Calculated properties

Within DFT (PBEsol), Ti₂ZrBa₃O₉ in Pmm2, No. 25 (+2% uniaxial strain along [001], other dimensions held) is found to have an electron effective mass of 0.72 electron masses.
VTiO₄ in Cmmm, No. 65 (+1.5% biaxial strain in the (100) plane) was studied in DFT (PBE), where its magnetic moment equals 0.2 μB per atom.
Within DFT (PBE), FeZrPb₂O₆ in Fm3̄m, No. 225 is found to have a volume of 13 Å³ per atom.
Within DFT (PBE), ordered Hf₀.₅Zr₀.₅O₂ in P4̄m2, No. 115 (-0.75% biaxial strain in the (001) plane) is found to have a lowest optical phonon at the zone centre (negative if imaginary) of 74.48 cm⁻¹ and a mean electronic relative permittivity of 5.247.
Within DFT (PBE), HfGeZr₂O₈ in P1, No. 1 is found to have a lattice constant a of 5.073 Å, a lattice constant b of 5.112 Å, a lattice constant c of 5.398 Å, a density of 6.731 g/cm³, a mean distance to the nearest neighbour of 1.963 Å and a shortest distance from Ge to its first shell of neighbours of 1.829 Å.
Within DFT (r2SCAN), LuF3 in P-3m1 (-3.6% uniaxial strain along [0001]) is found to have an energy relative to the unstrained cell of 20.27 meV/atom and a uniaxial stress, positive in tension of -13.84 GPa.
Within PET-OMAD-S (machine-learned potential), CuAu-ordered In₀.₅Ga₀.₅Sb in P4̄m2, No. 115 is found to have a volume of 32 Å³ per atom.
ordered CsSn₀.₅Si₀.₅O₂ in P3̄m1, No. 164 was studied in MACE-MPA-0 (machine-learned potential) (remark: without LO-TO splitting), where its highest zone-center phonon equals 379 cm⁻¹.
Experiment gives SrSb2O6 (P-31m) a band gap of 5.0 eV (powder, optical). Within HSE06@PBE, PbSb2O6-type SrSb₂O₆ in P3̄1m, No. 162 is found to have a calculated band gap of 4.7 eV.
Within DFT (PBE), LaFeS3 in Pm-3m is found to have a volume of 19 Å³ per atom.
Within optB88-vdW, ordered Rb₀.₅K₀.₅Au in Fm3̄m, No. 225 is found to have a lowest optical phonon at the zone centre (negative if imaginary) of 41.12 cm⁻¹.
Within PET-OMat-S (machine-learned potential), Cd₂MgTe₃ in P3m1, No. 156 is found to have an elastic constant C44 of 10.80 GPa, a Poisson's ratio (Hill average) of 0.343, a longitudinal speed of sound in a polycrystal of 3.251 km/s, a transverse speed of sound in a polycrystal of 1.590 km/s and an elastic Debye temperature of 161.4 K.
BaNi2P2 in I4/mmm was studied in DFT (PBE), where its volume equals 19 Å³ per atom.
CoSb₆Se₂ in P6̄2m, No. 189 (on the lattice of CoSb6Te2) was studied in DFT (LDA), where its density of states at the Fermi level equals 0.629 states/eV per atom.
MgAg₂Sc in Fm3̄m, No. 225 was studied in revTPSS, where its density of states within about 0.2 eV of the Fermi level equals 0.668 states/eV per atom and its mean Fermi velocity equals 5.245 10⁵ m/s.
Heusler InCu₂La was studied in PET-OMat-S (machine-learned potential), where its lowest optical phonon at the zone centre (negative if imaginary) equals 74.14 cm⁻¹.
B6P5N in Cm (+1.5% shear strain between [100] and [010]) was studied in r2SCAN+rVV10, where its calculated band gap equals 1.4 eV.
RuP₂ in Pnnm, No. 58 (on the lattice of RuAs2) was studied in DFT (r2SCAN), where its bulk modulus equals 91 GPa.
Ge₃S₂Se in P2/m, No. 10 was studied in DFT (PBEsol), where its volume equals 20 Å³ per atom.
When unstrained FeAs2 (marcasite, Pnnm) is measured, the band gap is 0.2 eV. FeAs₂ in Pnnm, No. 58 (on the lattice of RuAs2) was studied in hybrid DFT (HSE06) (remark: doubtful: the step to a band edge, which was taken from another method's bands, may not hold here), where its calculated band gap equals 1.3 eV.
Within SevenNet-0 (machine-learned potential), ordered NiSi₀.₁₂₅Ge₀.₈₇₅ in Pm, No. 6 (+2.4% biaxial strain in the (001) plane) is found to have a volume of 14 Å³ per atom.
Within PBE+D3(BJ), 1T-TiTe₂ is found to have a resistivity times mean free path, ρλ (in the basal plane) of 15.77 10⁻¹⁶ Ω m² and a resistivity times mean free path, ρλ (along c) of 46.62 10⁻¹⁶ Ω m².
Ru₆Ta₅Ti in P2/m, No. 10 (at 12 GPa) was studied in DFT (PBEsol), where its density of states within about 0.4 eV of the Fermi level equals 0.587 states/eV per atom.
ordered CdBeS₁.₅Te₀.₅ in P3m1, No. 156 was studied in DFT (PBE), where its density equals 4.388 g/cm³, its mean distance to the nearest neighbour equals 2.300 Å, its lattice constant a equals 3.905 Å, its lattice constant c equals 13.37 Å and its mean distance from the Be site to its 4 nearest neighbours equals 2.271 Å.